Computed values

iron(II) chloride (FeCl2), 2D slab, same cell size and shape as FeBr2 by MS2 → magnetic moment per atom 1.33 μB/atom
tetragonal TiNiCuAl (P4mm, no. 99), (001) biaxial strain, ε = -1.2% by LDA → magnetic moment per atom 0.00 μB/atom
In2Mn2N3Cl3 (P-6m2), on the lattice of Y2Mn2N3Cl3 by HSE06 → magnetic moment per atom 0.76 μB/atom
tetragonal Ba2MnNiO6 (P4/mmm, no. 123) by PBE → magnetic moment per atom 0.41 μB/atom
CsCl-type CoFe by LDA → magnetic moment per atom 2.14 μB/atom; vs expt.: saturation moment per atom = 2.35 μB (CuZn type, 0 K, ordered state)
tetragonal Ca2CrO2Cl2 (I4/mmm, no. 139) by PBEsol (remark: not the ground state) → magnetic moment per atom 0.57 μB/atom
rhombohedral RbNiAsO4 (R-3, no. 148) by r2SCAN → magnetic moment per atom 0.00 μB/atom
trigonal MnRuCo2Pb2 (P-3m1, no. 164), uniaxial [1-100] strain of +1.5% by PBE → magnetic moment per atom 0.94 μB/atom
orthorhombic Mn2Fe3Pd7 (Fmmm, no. 69) by LDA (remark: not the ground state) → magnetic moment per atom 1.55 μB/atom
GdAg3B (Pm-3m) by PBE+U → magnetic moment per atom 1.50 μB/atom
cubic trimanganese tetraoxide (Mn3O4) (Fd-3m, no. 227), 8 GPa by PBEsol → magnetic moment per atom 0.11 μB/atom; vs expt.: Mn3O4 (spinel, I41/amd) at ambient pressure: saturation moment per atom = 0.2643 μB (single crystal, magnetometry)
Sr3FeIr2O9 (Cmcm) by r2SCAN → magnetic moment per atom 0.00 μB/atom
CaAlMn2Bi4 (Pmm2), on the lattice of CaMgMn2Bi4 by PBEsol → magnetic moment per atom 0.00 μB/atom
trigonal VSSe (P3m1, no. 156) by PBE+D3(BJ) → magnetic moment per atom 0.15 μB/atom
ErS (Fm-3m), +2.4% uniaxial strain along [001], other dimensions held by PBE (remark: not the ground state) → magnetic moment per atom 1.11 μB/atom
tetragonal Fe2Co (I4/mmm, no. 139) by r2SCAN (remark: not the ground state) → magnetic moment per atom 2.33 μB/atom